When Si2GeO6 (C2) is calculated with WC, the calculated band gap is 4.68 eV.
When MoWHO5 (Cm) (close pair) is calculated with MACE-MPA-0 (machine-learned potential), the interaction energy of the pair (negative for attraction) is 0.056 eV.
When a sheet of InGaSeTe (Cm) (3 layers) is calculated with HSE06@PBE, the calculated band gap is 0.98 eV.
When neutral aluminum on the phosphorus site (next to 3 Ga and 1 P) in ordered Ga0.5Al0.5P (R3m, rhombohedral) (calculated in a cell of 28 atoms) is calculated with r2SCAN, the mean outward shift of the defect site's first shell of neighbours is 0.144 Å and the largest shift of a host atom is 0.160 Å.
When a two-dimensional structure of tantalum disulphide (R-3m, rhombohedral) (2L) is calculated with r²SCAN+D3(BJ), the mean distance to the nearest neighbour is 2.466 Å, the height between the outermost atoms is 9.109 Å and the mean spacing of the layers is 6.074 Å.
When gallium on a lattice site in β-tin elemental silicon (I41/amd, tetragonal) (1 out of 32) is calculated with PBEsol (remark: doubtful), the mean distance from the doped site to its 6 nearest neighbours is 2.624 Å.
When a neutral interstitial hydrogen atom in LiC (Immm, orthorhombic) (32-atom supercell at -1.2% (001) epitaxial strain) is calculated with PBEsol, the calculated widest gap near the Fermi level is 2.174 eV and the calculated gap between filled and empty levels is 0.023 eV.
We ran r2SCAN on the (001) surface of ZrSi2 (Cmcm) (9.1 Å film) (remark: doubtful: it includes the strain energy of another functional's geometry) and found that its surface energy is 1.56 J/m2.
When AgYF4 (R-3m, rhombohedral) is calculated with LDA (remark: doubtful: it includes the strain energy of another functional's geometry), the energy of formation is -3.30 eV/atom.
We ran PBE on a (1 0 0) slab of marcasite-type nickel diarsenide (t_film = 4.7 Å) and found that its work function is 4.74 eV.
When a (11-20) slab of MgBC (P-6m2, hexagonal) (t_film = 5.7 Å) is calculated with PBEsol, the mean distance to the nearest neighbour is 1.842 Å, the distance between the film's outermost nuclei is 5.388 Å and the shortest distance between two atoms is 1.526 Å.
When a (1 1 0) slab of Ga2NbSc (P4/mmm, tetragonal) (t_film = 4.1 Å) is calculated with PBEsol, the surface energy is 1.39 J/m2.
We ran PBEsol on the neutral titanium self-interstitial in ordered Hf1.5Ti1.5N2 (R32, rhombohedral) (calculated in a cell of 40 atoms) and found that its largest shift of a host atom is 1.597 Å.
We ran PBE on WNbCN (Pmm2, orthorhombic) and found that its lattice constant a is 2.863 Å, its lattice constant b is 2.945 Å and its lattice constant c is 5.118 Å.
We ran MACE-MPA-0 (machine-learned potential) on a (11-20) slab of AgCo (R-3m, rhombohedral) (t_film = 4.0 Å) and found that its surface energy is 1.18 J/m2.
We ran PBE on the (110) surface of BeFeNiSi (F-43m) (5.7 Å film) (remark: doubtful) and found that its work function is 4.89 eV.
We ran PBEsol on AlBN2 (Pmn21, orthorhombic) and found that its energy of formation is -1.16 eV/atom.
When Rb3CsBr2I2 (I4mm, tetragonal) is calculated with PET-OMat-S (machine-learned potential), the energy of formation is -1.70 eV/atom.
We ran PBE+D3(BJ) on Nb3Se5S (Cm, monoclinic) and found that its mean distance from Se to its 3 nearest neighbours is 2.596 Å and its mean distance from S to its 3 nearest neighbours is 2.457 Å.
When neutral indium on the tellurium site (next to 3 Ga) in GaIn3Te2Se2 (P3m1, trigonal) (calculated in a cell of 32 atoms) is calculated with r²SCAN+D3(BJ) (remark: doubtful: the moment doesn't fit the electron count, so bands are partly filled on this k-mesh), the net spin moment of the cell is 0.667 μB and the largest spin moment on one atom is 0.107 μB.
When a (0001) slab of trigonal tellurium (P3121, trigonal) (t_film = 4.0 Å) is calculated with PBE+D3(BJ), the work function is 4.09 eV. When Te (P3121) is measured, the work function is 4.95 eV.
We ran PBE on Ti (Fm-3m) and found that its lattice constant a is 4.112 Å, its density is 4.572 g/cm³, its mean distance to the nearest neighbour is 2.908 Å and its shortest distance between two atoms is 2.908 Å. Experimentally, Ti (fcc, Fm-3m) has a = 4.02 Å (film, nanostructure, nanocrystalline, initial growth stage, ion-beam sputtered). Experimentally, Ti (hexagonal, P63/mmc) has a density of 4.54 g/cm³.
We ran LDA on RbKSn2O3 (R-3m) and found that its volume is 20.9 Å³/atom.
When a neutral P interstitial in Ga10AlInP10As2 (P1) (24-atom cell, from the pure elements) is calculated with revPBE (remark: doubtful: it includes the strain energy of another functional's geometry), the defect formation energy is 2.94 eV.